Calculated properties

1. LiNiAlGe (F$\bar{4}$3m): r2SCAN volume per atom 12.5 Å3/atom
2. BaBe$_{2}$As$_{2}$ (I4/mmm): PBE volume per atom 19.9 Å3/atom
3. Ca$_{2}$BN$_{2}$(N$_{3}$) (R$\bar{3}$m): r2SCAN, of the electrons alone refractive index (RI) 1.797, linear birefringence 0.348
4. Rb2Be2Si2O7 (Pnn2): r2SCAN computed band gap E$_{g}$ 5.10 eV
5. thortveitite-type Mn$_{2}$P$_{2}$O$_{7}$: r2SCAN formation energy from the elements -2.34 eV per atom
6. ZnAl$_{2}$Sb$_{2}$Te (Imm2): HSEsol computed minimum direct energy gap 2.26 eV, calculated density 4.76 g cm⁻³, energy above the lowest-energy combination of other phases 20 meV per atom
7. Zr3CuH4 (P4/mmm): r2SCAN calculated density 6.30 g cm⁻³, Fermi-level density of states 0.344 per eV per atom
8. NaLa2(CO3)3F (P-6m2): HSE06 computed band gap E$_{g}$ 6.02 eV
9. MnTiO$_{4}$ (I4$_{1}$md): r2SCAN net magnetization 0.00 Bohr magnetons per atom
10. Sr2CrRuO6 (R-3, No. 148): r2SCAN formation energy from the elements -2.43 eV per atom
11. GdMoC$_{2}$ (P6$_{3}$/mmc): LDA volume per atom 12.6 Å3/atom
12. K2Nb3Cl9 (C2/m): HSEsol computed band gap E$_{g}$ 1.64 eV
13. RuSb$_{2}$Te (P$\bar{1}$): HSE06 computed band gap E$_{g}$ 0.57 eV [expt.: RuSb2Te (skutterudite, Im-3): band gap = 1.2 eV]
14. Tl$_{4}$CuInTe$_{4}$ (I222): r2SCAN+rVV10 net magnetization 0.00 Bohr magnetons per atom
15. Ru$_{2}$VSb (Fm$\bar{3}$m): r2SCAN bulk modulus K 218 GPa
16. V$_{2}$MoO$_{8}$ (C2), NM calculation: r2SCAN calculated density 3.93 g cm⁻³, cohesion energy 5.69 eV per atom
17. Mg$_{3}$Cr$_{2}$Si$_{3}$O$_{12}$ garnet: r2SCAN+U volume per atom 9.8 Å3/atom [expt.: volume = 9.86 Å³/atom (diffraction)]
18. V$_{2}$Al (I4/mmm), (103) face: r2SCAN specific surface energy 2.22 J/m^2
19. BiPtOsO6 (P312): r2SCAN net magnetization 0.00 Bohr magnetons per atom
20. ScAsO$_{3}$ (R3m): r2SCAN+rVV10 calculated density 3.89 g cm⁻³, cohesion energy 5.74 eV per atom
21. Cu$_{3}$VSe$_{4}$ (P$\bar{4}$3m): PBE volume per atom 21.4 Å3/atom
22. RbCdAs (P$\bar{6}$m2): HSE06 computed minimum direct energy gap 0.50 eV
23. S$_{8}$O (Cm): r2SCAN+D4 calculated density 1.98 g cm⁻³, energy above the lowest-energy combination of other phases 74 meV per atom [expt.: S8O (Pca21): density = 2.13 g/cm³]
24. K$_{2}$TiS$_{3}$ (Cmcm): r2SCAN calculated density 2.32 g cm⁻³, cohesion energy 4.14 eV per atom